We ran r²SCAN on cubic YScF$_6$ [Fm-3m, cubic] and found that its bulk modulus is 87 GPa.
We ran r2SCAN+rVV10 on Ag12CuAu3Te6S2 [R32] and found that its bulk modulus is 56 GPa.
We ran r2SCAN+U on hexagonal Na$_2$FeSc$_3$O$_7$ [P6$_3$/mmc, hexagonal] and found that its bulk modulus is 131 GPa.
In the lab, ScBO3 (R-3c) shows a bulk modulus of 166 GPa (synchrotron powder XRD in a diamond anvil cell at room temperature). We ran r²SCAN on ScBO3 [Cmcm] and found that its bulk modulus is 153 GPa.